compound & symmetry & system & theory & result & experiment \\
\hline
SnTiO3 (tin titanium oxide) & No. 2 & Pb substituting for Sn, 1 out of 6 & HSE06 & lattice constant a 3.692 Å; lattice constant b 6.395 Å; lattice constant c 6.802 Å; mean distance from the doped site to its 3 nearest neighbours 2.338 Å; change in volume per atom 0.209 % & - \\
ZrTi6Ge4 (zirconium titanium germanide) & No. 12 & Si substituting for Ge (10-fold site), 1 out of 12 & r2SCAN & lattice constant a 9.452 Å; lattice constant b 5.457 Å; lattice constant c 7.708 Å; mean distance from the doped site to its 10 nearest neighbours 2.706 Å; change in volume per atom -0.282 % & - \\
NiCu3Al2 intermetallic & No. 156 & Pt substituting for Ni (next to 6 Cu and 6 Ni), 16.7% Pt substitution & PBEsol & lattice constant a 2.666 Å; lattice constant c 24.43 Å; mean distance from the doped site to its 12 nearest neighbours 2.616 Å; change in volume per atom 1.054 % & - \\
CuMnFe4O8 (copper manganese iron oxide) & No. 216 & - & r2SCAN & lattice constant a 8.468 Å & - \\
Mg3TiRh4 intermetallic & No. 123 & Au substituting for Rh, 1 out of 16 & r2SCAN & lattice constant a 4.355 Å; lattice constant c 6.208 Å; mean distance from the doped site to its 14 nearest neighbours 2.880 Å; change in volume per atom 0.868 % & - \\
BaAs2 (barium arsenide) & No. 7 & Sb substituting for As (site 4 of 6), 1 out of 24 & r2SCAN & lattice constant a 6.631 Å; lattice constant b 12.84 Å; lattice constant c 8.165 Å; mean distance from the doped site to its 2 nearest neighbours 2.634 Å; change in volume per atom 1.242 % & - \\
ordered In0.75Al0.25N & No. 6 & - & r2SCAN & lattice constant a 5.553 Å; lattice constant b 3.418 Å; lattice constant c 11.94 Å & - \\
Hf2Zr3Se7Te3 & No. 1 & As substituting for Se (site 4 of 7), 1 out of 14 & r2SCAN+D3(BJ) & lattice constant a 3.812 Å; lattice constant b 9.253 Å; lattice constant c 11.94 Å; mean distance from the doped site to its 3 nearest neighbours 2.635 Å; change in volume per atom -1.178 % & - \\
ordered Ga0.875Al0.125Sb & No. 160 & - & r2SCAN & lattice constant a 4.343 Å; lattice constant c 84.96 Å & - \\
Ti2AlO5 (titanium aluminum oxide) & No. 63 & - & r2SCAN & lattice constant a 3.766 Å; lattice constant b 9.481 Å; lattice constant c 9.657 Å; density 3.905 g/cm³; mean distance to the nearest neighbour 1.889 Å; shortest distance between two atoms 1.837 Å & - \\
MnAu3Cu4 intermetallic & No. 51 & Ga substituting for Cu (site 1 of 2), 1 out of 16 & r2SCAN & lattice constant a 8.886 Å; lattice constant b 5.597 Å; lattice constant c 4.623 Å; mean distance from the doped site to its 12 nearest neighbours 2.749 Å; change in volume per atom 0.778 % & - \\
CrNi5 intermetallic & No. 189 & - & PBEsol & lattice constant a 4.253 Å; lattice constant c 3.989 Å; density 9.180 g/cm³; mean distance to the nearest neighbour 2.447 Å; shortest distance between two atoms 2.447 Å & - \\
TiMo3S6Se2 & No. 25 & - & r2SCAN+D3(BJ) & lattice constant a 3.231 Å; lattice constant b 12.34 Å; lattice constant c 5.639 Å & - \\
In2Ga5Sb7 & R3m & - & r2SCAN & lattice constant a 4.424 Å; lattice constant c 75.96 Å & - \\
2H-CuAlO2 & - & Pb substituting for Al, 25% Pb substitution & r2SCAN & lattice constant a 2.963 Å; lattice constant c 11.74 Å; mean distance from the doped site to its 6 nearest neighbours 2.313 Å; change in volume per atom 12.71 % & - \\
LiBaInCl6 & P312 & - & HSE06 & lattice constant a 6.656 Å; lattice constant c 6.651 Å; density 3.070 g/cm³; mean distance to the nearest neighbour 2.598 Å; shortest distance between two atoms 2.530 Å & - \\
Al & No. 139 & substitutional Pb atom, 1 out of 36 & r2SCAN & lattice constant a 2.842 Å; lattice constant c 4.059 Å; mean distance from the doped site to its 12 nearest neighbours 2.966 Å; change in volume per atom 2.969 % & - \\
RbSr2O6I & No. 148 & Cl substituting for I, 1 out of 4 & HSE06 & lattice constant a 6.185 Å; lattice constant c 14.36 Å; mean distance from the doped site to its 6 nearest neighbours 1.678 Å; change in volume per atom -4.700 % & - \\
orthorhombic RuB2 & - & - & r2SCAN & lattice constant a 2.870 Å; lattice constant b 4.646 Å; lattice constant c 4.040 Å; density 7.563 g/cm³; mean distance to the nearest neighbour 1.932 Å; shortest distance between two atoms 1.820 Å & a = 2.865, b = 4.645, c = 4.045 Å (diffraction, on the paper's own axes), density = 7.567 g/cm³ (X-ray) \\
ordered Ta0.75Nb1.25C & No. 156 & Sc substituting for Ta (site 1 of 3), 1 out of 12 & r2SCAN & lattice constant a 3.128 Å; lattice constant c 19.92 Å; mean distance from the doped site to its 3 nearest neighbours 2.276 Å; change in volume per atom 0.422 % & - \\
PtPd6Cu & Fm-3m & - & r2SCAN & lattice constant a 7.768 Å & - \\
Hf4O & - & (010) film, about 14 Å thick & PBEsol & lattice constant a 6.372 Å; lattice constant b 10.07 Å; mean distance to the nearest neighbour 2.211 Å; height between the outermost atoms 12.64 Å & - \\
Hf2Zr3CrN6 & P-3m1 & Ti substituting for Zr (site 2 of 2), 1 in 9 & PBEsol & lattice constant a 3.168 Å; lattice constant c 15.13 Å; mean distance from the doped site to its 6 nearest neighbours 2.192 Å; change in volume per atom -1.102 % & - \\
Y5Ru2O12 (yttrium ruthenium oxide) & No. 12 & Rh substituting for Ru, 1 out of 4 & HSE06 & lattice constant a 12.28 Å; lattice constant b 5.787 Å; lattice constant c 7.277 Å; mean distance from the doped site to its 6 nearest neighbours 1.976 Å; change in volume per atom 0.045 % & - \\
Cu2TlInS4 (copper thallium indium sulfide) & No. 82 & Sn substituting for Tl, 1 out of 4 & r2SCAN & lattice constant a 5.578 Å; lattice constant c 11.20 Å; mean distance from the doped site to its 4 nearest neighbours 2.562 Å; change in volume per atom 0.208 % & - \\
zinc blende GaN & - & - & HSE06 & lattice constant a 4.498 Å; density 6.110 g/cm³; mean distance to the nearest neighbour 1.948 Å; mean distance from Ga to its 4 nearest neighbours 1.948 Å & a = 4.5 Å (cubic), density = 6.02 g/cm³ (zinc blende, 300 K, X-ray density) \\
ordered NbAs0.375P0.625 & No. 25 & Sb substituting for P (site 3 of 5), 20% Sb substitution & r2SCAN & lattice constant a 3.408 Å; lattice constant b 3.435 Å; lattice constant c 23.56 Å; mean distance from the doped site to its 6 nearest neighbours 2.756 Å; change in volume per atom 3.997 % & - \\
MnCoP6 (manganese cobalt phosphide) & No. 12 & - & r2SCAN & lattice constant a 10.99 Å; lattice constant b 7.777 Å; lattice constant c 7.844 Å & - \\
ScMoO4F & No. 12 & - & HSE06 & lattice constant a 9.214 Å; lattice constant b 7.024 Å; lattice constant c 8.691 Å & - \\
VTi3C3N & No. 160 & As substituting for N, 1 out of 4 & r2SCAN & lattice constant a 3.063 Å; lattice constant c 29.82 Å; mean distance from the doped site to its 6 nearest neighbours 2.354 Å; change in volume per atom 4.755 % & - \\
YCu2Sb2S2O4 & I4/mmm & - & r2SCAN+D3(BJ) & lattice constant a 3.741 Å; lattice constant c 23.38 Å & - \\
YRhAu2 intermetallic & No. 123 & Hf substituting for Y, 1 out of 8 & r2SCAN & lattice constant a 4.086 Å; lattice constant c 4.309 Å; mean distance from the doped site to its 12 nearest neighbours 2.885 Å; change in volume per atom -0.710 % & - \\